Calculations on CaAg2 in Imma with optB88-vdW yield a density of states within about 0.2 eV of the Fermi energy of 0.379 states/eV per atom.
Calculations on MgLaSn2 in P4/mmm, No. 123 with LDA yield a density of states within about 0.2 eV of the Fermi energy of 0.589 states/eV per atom.
With HSE12s, we obtain for YRuAl2 in Cmcm, No. 63 (on the lattice of YCoAl2) a density of states within about 0.2 eV of the Fermi energy of 0.542 states/eV per atom.
With LDA, we obtain for Pt3Zn in P4/mmm, No. 123 a density of states within about 0.2 eV of the Fermi energy of 0.976 states/eV per atom and a mean magnitude of the group velocity on the Fermi surface of 4.006 10⁵ m/s.
Calculations on Ga2Al3PBi4 in R3m, No. 160 (on the lattice of Ga2Al3PSb4) with PBEsol yield a density of states within about 0.2 eV of the Fermi energy of 0.083 states/eV per atom.
Calculations on TaMoCSe2 in P3m1, No. 156 with HSE06+D3(BJ) yield a density of states within about 0.2 eV of the Fermi energy of 0.274 states/eV per atom, an arithmetic mean of the Voigt and Reuss shear moduli of 68.39 GPa, a polycrystalline Young's modulus (Hill) of 166.0 GPa, a C11 of 271.1 GPa, a C12 of 76.65 GPa and a C13 of 36.35 GPa.
With LDA, we obtain for Ti3S3Se2Te in P3m1, No. 156 a density of states within about 0.2 eV of the Fermi energy of 0.746 states/eV per atom.
As measured, Fe3Si (Fm-3m) has an ordered moment of 1.2 μB (for Fe). Calculations on D03 triiron silicide with LDA (VWN) yield a density of states within about 0.2 eV of the Fermi energy of 0.918 states/eV per atom, a mean magnitude of the group velocity on the Fermi surface of 2.159 10⁵ m/s, a spin polarization P close to the Fermi level of 1.91 % and a highest spin magnetic moment among all atomic sites of 2.492 μB.